Computed values

r2SCAN meta-GGA gives neutral interstitial Li (Liᵢ) in BaLaNO [R3m] (28-atom cell) a computed largest eigenvalue gap in the neighborhood of the Fermi level of 1.139 eV and a computed HOMO-LUMO gap of 0.000 eV. WC gives a substitutional W impurity at the Y site (WY) in β-YDS [C2/m] (1 in 6) a computed largest eigenvalue gap in the neighborhood of the Fermi level of 3.272 eV and a computed HOMO-LUMO gap of 1.281 eV. HSE06 hybrid DFT gives a neutral vacancy on the P sublattice (VP) in CuZnP₂O₇ [C2] (33-atom cell) a computed largest eigenvalue gap in the neighborhood of the Fermi level of 1.935 eV, a computed HOMO-LUMO gap of 1.312 eV, a net μ_spin per cell of 6 Bohr magnetons and a largest atomic spin magnetic moment of 1.454 Bohr magnetons. RS-DDH predicts that La₅AgS₈ [I4̄] has a computed largest eigenvalue gap in the neighborhood of the Fermi level of 2.459 eV and a computed HOMO-LUMO gap of 2.459 eV. In the lab, undoped CuCNS (beta, hexagonal (rhombohedral), R3m) shows a band gap of 3.6 eV (powder, UV-visible absorption). GW (G0W0 from PBE) predicts that a substitutional Nb impurity at the Cu site (NbCu) in beta-CuCNS [R3m] (1 in 8) has a computed largest eigenvalue gap in the neighborhood of the Fermi level of 1.355 eV and a computed HOMO-LUMO gap of 1.209 eV. HSE06 hybrid DFT predicts that RbAg₃Te₂ [P1̄] has a computed largest eigenvalue gap in the neighborhood of the Fermi level of 1.029 eV and a computed HOMO-LUMO gap of 1.029 eV. r2SCANh gives O substituting for S in Li2CuAsS4 [I-42m] (1 in 20) a computed largest eigenvalue gap in the neighborhood of the Fermi level of 1.959 eV and a computed HOMO-LUMO gap of 1.959 eV. HSE06 hybrid DFT gives Cd₅Zn₂S₄Se₃ [R3m] a computed largest eigenvalue gap in the neighborhood of the Fermi level of 1.562 eV and a computed HOMO-LUMO gap of 1.562 eV. DFT (PBEsol) gives β-KP2SbSe6 [P21] a computed largest eigenvalue gap in the neighborhood of the Fermi level of 1.715 eV and a computed HOMO-LUMO gap of 1.715 eV. In the lab, Al7As4Sb3 (alloy, F-43m) shows a band gap of 1.64 eV (film, photocurrent spectrum). HISS gives a neutral vacancy on the Al sublattice (VAl) (site 1 of 4) in Al₇As₄Sb₃ [Imm2] (28-atom cell) a computed largest eigenvalue gap in the neighborhood of the Fermi level of 0.899 eV, a computed HOMO-LUMO gap of 0.000 eV, a net μ_spin per cell of 1 Bohr magnetons and a largest atomic spin magnetic moment of 0.327 Bohr magnetons. DFT (PBEsol) gives a substitutional Cd impurity at the Cu site (CdCu) in BaCu₂O₂ [I4₁/amd] (1 in 12) (remark: doubtful: the moment doesn't fit the electron count, so bands are partly filled on this k-mesh) a computed largest eigenvalue gap in the neighborhood of the Fermi level of 0.986 eV and a computed HOMO-LUMO gap of 0.000 eV. DD-PBE0 predicts that Sr₃AlO₄F [I4/mcm] has a computed largest eigenvalue gap in the neighborhood of the Fermi level of 6.987 eV and a computed HOMO-LUMO gap of 6.987 eV. DFT (PBEsol) gives BaSb₂B₂O₇ [R32] a computed largest eigenvalue gap in the neighborhood of the Fermi level of 2.390 eV and a computed HOMO-LUMO gap of 2.390 eV. HSE06+D3(BJ) gives neutral Ga on the In site (GaIn) (site 4 of 5) in In₅GaSe₆ [P3m1] (36-atom cell) a computed largest eigenvalue gap in the neighborhood of the Fermi level of 1.086 eV and a computed HOMO-LUMO gap of 1.086 eV. HSE06 hybrid DFT predicts that Zn7S5Se2 [Imm2] has a computed largest eigenvalue gap in the neighborhood of the Fermi level of 2.853 eV and a computed HOMO-LUMO gap of 2.853 eV. TASK gives a substitutional Au impurity at the Ag site (AuAg) in Cs₃K₂AgSb₂ [R3̄m] (1 in 4) a computed largest eigenvalue gap in the neighborhood of the Fermi level of 2.536 eV and a computed HOMO-LUMO gap of 2.536 eV. DD-RSH-CAM predicts that a neutral vacancy on the Pt sublattice (VPt) in Fr₂PtH₄ [I4/mmm] (28-atom cell) (remark: doubtful) has a computed largest eigenvalue gap in the neighborhood of the Fermi level of 2.911 eV. HSE12 gives ordered ZnS₀.₂₅Se₀.₅Te₀.₂₅ [I4̄] a computed largest eigenvalue gap in the neighborhood of the Fermi level of 2.671 eV and a computed HOMO-LUMO gap of 2.671 eV. vdW-DF-C09 gives a substitutional Bi impurity at the Te site (BiTe) in ZrTe₂S₆ [C2/m] (1 in 6) a computed largest eigenvalue gap in the neighborhood of the Fermi level of 0.882 eV and a computed HOMO-LUMO gap of 0.000 eV. Experimentally, YTaO4 (P2/c) has an optical gap of 5.1 eV (at an unstated temperature, from absorption and luminescence, on a powder). DD-RSH-CAM gives a substitutional Ir impurity at the Y site (IrY) in M'-yttrium orthotantalate (1 in 4) a computed largest eigenvalue gap in the neighborhood of the Fermi level of 5.029 eV and a computed HOMO-LUMO gap of 5.029 eV. When undoped Cd0.5Zn0.5Se (alloy, F-43m) is measured, the band gap is 2.1 eV (experimental value quoted from Adachi's 2009 compilation). HSE06 hybrid DFT predicts that a substitutional S impurity at the Se site (SSe) in ordered Cd₀.₅Zn₀.₅Se [I4̄2d] (1 in 16) has a computed largest eigenvalue gap in the neighborhood of the Fermi level of 1.890 eV and a computed HOMO-LUMO gap of 1.890 eV. HSE06 hybrid DFT predicts that In substituting for Zn in Cd3ZnS3Se [Cm] (1 in 4) has a computed largest eigenvalue gap in the neighborhood of the Fermi level of 1.571 eV and a computed HOMO-LUMO gap of 0.000 eV. HSE06 hybrid DFT predicts that Bi substituting for Si (site 1 of 4) in TiSi2C3 [Cm] (1 in 16) has a computed largest eigenvalue gap in the neighborhood of the Fermi level of 2.087 eV, a computed HOMO-LUMO gap of 0.000 eV, a net μ_spin per cell of 1 Bohr magnetons and a largest atomic spin magnetic moment of 0.155 Bohr magnetons. DFT (PBEsol) predicts that ordered CdSe₀.₁₂₅Te₀.₈₇₅ [R3m] has a computed largest eigenvalue gap in the neighborhood of the Fermi level of 0.424 eV and a computed HOMO-LUMO gap of 0.424 eV. DFT-LDA gives neutral interstitial F (Fᵢ) in CdSn₃Zn₂O₆ [Cm] (24-atom cell) a computed largest eigenvalue gap in the neighborhood of the Fermi level of 1.072 eV and a computed HOMO-LUMO gap of 0.000 eV. r2SCAN meta-GGA gives Mg₈C₈GeN₁₅ [P1] (middle pair) a computed largest eigenvalue gap in the neighborhood of the Fermi level of 1.472 eV and a computed HOMO-LUMO gap of 1.472 eV. HSEsol gives a substitutional Hg impurity at the Au site (HgAu) in RbAuSe [Cmcm] (1 in 8) a computed largest eigenvalue gap in the neighborhood of the Fermi level of 0.871 eV, a computed HOMO-LUMO gap of 0.871 eV, a net μ_spin per cell of 1 Bohr magnetons and a largest atomic spin magnetic moment of 0.206 Bohr magnetons. HSE06+D3(BJ) predicts that ordered Hf₀.₈Zr₀.₂SSe [P3m1] has a computed largest eigenvalue gap in the neighborhood of the Fermi level of 0.958 eV and a computed HOMO-LUMO gap of 0.958 eV. When NiTa2O6 (P42/mnm) is measured, the ordered moment is 1.93 μB (tri-rutile, for Ni, 2 K, neutron powder diffraction). HSE06 hybrid DFT predicts that trirutile-type nickel tantalate has a computed largest eigenvalue gap in the neighborhood of the Fermi level of 4.283 eV, a computed HOMO-LUMO gap of 4.283 eV and a largest atomic spin magnetic moment of 1.735 Bohr magnetons. TASK gives a neutral Te vacancy (site 2 of 6) in Cd5HgTe6 [P1] (24-atom cell) a computed largest eigenvalue gap in the neighborhood of the Fermi level of 1.823 eV and a computed HOMO-LUMO gap of 1.823 eV. N12-SX predicts that a substitutional Pb impurity at the Ge site (PbGe) (site 1 of 2) in BeCdGe₂P₄ [I4̄] (1 in 10) has a computed largest eigenvalue gap in the neighborhood of the Fermi level of 1.664 eV and a computed HOMO-LUMO gap of 1.664 eV. AK13 gives a substitutional C impurity at the Ge site (CGe) (next to 2 Si and 2 Sn) in Sn₃Ge₂Si₇ [Pm] (1 in 4) a computed largest eigenvalue gap in the neighborhood of the Fermi level of 0.274 eV and a computed HOMO-LUMO gap of 0.274 eV.